Task: estimate the PBE result for lanthanum chromium triantimonide (LaCrSb₃) (space group No. 57).
Answer: volume 25.9 Å^3/atom

Task: estimate the PBEsol result for TaAl (space group No. 123).
Answer: volume 16.4 Å^3/atom

Task: estimate the Tersoff (force field) result for ordered Ge₀.₄Si₀.₆ (space group No. 12).
Answer: volume 21.0 Å^3/atom

Q: What does PBE give for Sr₂TiPbO₆ (space group No. 123)?
A: The volume is 14.2 Å^3/atom.

Q: What does PBEsol give for Y₃Si₂F (space group No. 115)?
A: The volume is 22.7 Å^3/atom.

Task: estimate the SevenNet-l3i5 (machine-learned potential) result for ordered Sn₀.₂₅Si₀.₇₅O₂ (space group No. 44).
Answer: volume 9.1 Å^3/atom

Q: What does PBEsol give for FeCoPtNi (space group Pm) (-2.25% uniaxial strain along [100])?
A: The volume is 11.9 Å^3/atom.

Q: What does PET-OMat-S (machine-learned potential) give for SnGe4C (space group P3m1)?
A: The volume is 21.8 Å^3/atom.

Task: estimate the PET-MAD-S 1.6 (machine-learned potential) result for CuBiO₂ (space group No. 71).
Answer: volume 16.3 Å^3/atom

Q: What does GFN1-xTB (tight binding) give for Ti4VCN4 (space group R3m) (+0.5% uniaxial strain along [0001])?
A: The volume is 8.8 Å^3/atom.

As measured, unstrained Bi2SeO5 (Aem2) has a volume of 15.91 Å³/atom (293 K, diffraction).
Q: What does PBE+D3(BJ) give for α-Bi₂SeO₅ (-0.8% biaxial strain parallel to (001))?
A: The volume is 16.0 Å^3/atom.

Q: What does LDA give for MoSTe (space group No. 8) (+4.5% [001] uniaxial strain)?
A: The volume is 21.7 Å^3/atom.

Q: What does PBE+D3(BJ) give for ordered Mg₀.₅Zn₀.₅S₀.₅Se₀.₅ (space group No. 156)?
A: The volume is 23.0 Å^3/atom.

Q: What does MACE-MPA-0 (machine-learned potential) give for Pb₃HfZr₂O₉ (space group No. 65)?
A: The volume is 14.8 Å^3/atom.

Q: What does SevenNet-l3i5 (machine-learned potential) give for ZrVN₂ (space group No. 164)?
A: The volume is 10.8 Å^3/atom.

Task: estimate the MACE-MPA-0 (machine-learned potential) result for K₂Ta₂P₃Cl₃ (space group No. 38).
Answer: volume 23.1 Å^3/atom

Task: estimate the PBEsol+D3(BJ) result for Sn₂SbI (space group No. 156).
Answer: volume 35.8 Å^3/atom

Q: What does SCAN give for TiGe (space group No. 216)?
A: The volume is 24.6 Å^3/atom.

Task: estimate the rev-vdW-DF2 result for Ga₄N (space group No. 215).
Answer: volume 16.8 Å^3/atom

Task: estimate the PBEsol result for HfSnO₄ (space group No. 31).
Answer: volume 12.3 Å^3/atom

Q: What does PBEsol give for Al₂NP (space group No. 115)?
A: The volume is 14.8 Å^3/atom.

When unstrained SiO2 (P6222) is measured, the volume is 13.23 Å³/atom (diffraction).
Q: What does BKS (force field) give for high quartz (silica) (+4.5% [1-100] uniaxial strain)?
A: The volume is 14.0 Å^3/atom.

Task: estimate the PET-OMat-S (machine-learned potential) result for NbGe₃ (space group No. 223).
Answer: volume 17.2 Å^3/atom

Task: estimate the PET-OMat-S (machine-learned potential) result for ordered PbZr₀.₅Ti₀.₅O₃ (space group No. 99) (-1% biaxial strain parallel to (001)).
Answer: volume 14.4 Å^3/atom